With r2SCAN meta-GGA, we obtain for CoIrMnPb (F-43m) a formation energy per atom of 0.06 eV per atom.

With r2SCAN meta-GGA, we obtain for MgRh2Ta (Fm-3m) a formation energy per atom of -0.61 eV per atom.

With WC, we obtain for CsKH2Cl4 (I422) (remark: doubtful: it includes the strain energy of another functional's geometry) a formation energy per atom of -1.32 eV per atom.

Calculations on BCdMg2N3 (P63/mmc) with DFT (PBEsol) yield a volume per atom of 13.6 Å3/atom.

Calculations on CrFe5In2 (I4/mmm) with DFT (PBEsol) yield a transverse acoustic velocity v_T in polycrystalline form of 2.555 km s⁻¹ and a Debye temperature (elastic) of 360.2 K.

Calculations on Be2NiO6Pd (R3) with r2SCAN meta-GGA yield a formation energy per atom of -1.42 eV per atom.

With DFT-LDA, we obtain for Al2CoCuIr2Ti2 (P-4m2) (spins parallel) a D(E) averaged from about 0.4 eV below to about 0.4 eV above E_F of 0.632 states/eV per atom, a degree of spin polarisation around E_F of 9.76 % and a maximum site-projected spin moment of 0.843 Bohr magnetons.

Calculations on Hf2O6PbSr (Pmma) (Pmma order with 33% unlike pairs) with PBE0 yield an onset energy of strong light absorption (abs. coeff. 10/μm) of 6.049 eV, a reflectivity R(λ = 589 nm) of 12.58 %, an index of refraction at 589 nm of 2.099, an optical constant k at λ = 589 nm of 0.000, an index of refraction at 193 nm of 2.986 and an optical constant k at λ = 193 nm of 0.487.

With DFT (PBEsol), we obtain for GaGdRh (C2/m) a D(E) averaged from about 0.2 eV below to about 0.2 eV above E_F of 0.538 states/eV per atom, a degree of spin polarisation around E_F of -5.45 %, a maximum site-projected spin moment of 6.789 Bohr magnetons and an energy relative to the P-62m phase of 82.40 meV atom⁻¹.

Calculations on MnVPt6Ni (Fmm2) with PET-OMat-S (machine-learned potential) yield a formation energy per atom of -0.37 eV per atom.

Calculations on CoCuSe2 (P-4m2) with r2SCAN+SOC (remark: not the ground state) yield a net magnetic moment μ of 0.74 μB per atom.

Calculations on AsSc3Se5Y3 (Cm) with r2SCAN meta-GGA yield a calculated VBM–CBM gap of 0.00 eV.

With DFT-LDA, we obtain for CdPb3Se4 (Amm2) an effective mass of electrons of 0.12 m₀.

Calculations on Bi2CaO8Sn (Cmmm) with SevenNet-l3i5+D3(BJ) (machine-learned potential) yield a Hill-averaged shear modulus G_H of 51.89 GPa, a Young's modulus (Voigt–Reuss–Hill average) of 136.4 GPa, a Hill-averaged Poisson ratio of 0.314, a longitudinal acoustic velocity (polycrystalline average) of 5.230 km s⁻¹, a transverse acoustic velocity v_T in polycrystalline form of 2.722 km s⁻¹ and a Debye temperature (elastic) of 376.9 K.

With PBEsol+D3(BJ), we obtain for 2H delafossite copper gallium oxide (+1% uniaxial strain along [0001]) (remark: doubtful) a hole eff. mass (directional harmonic avg.) of 3.697 m₀.

With MACE-MPA-0+D3(BJ) (machine-learned potential), we obtain for SrAl2O4 (P21) (-0.5% biaxial strain in the (100) plane) a volume per atom of 13.8 Å3/atom. Experiment gives unstrained SrAl2O4 (P21) a volume of 13.71 Å³/atom (diffraction).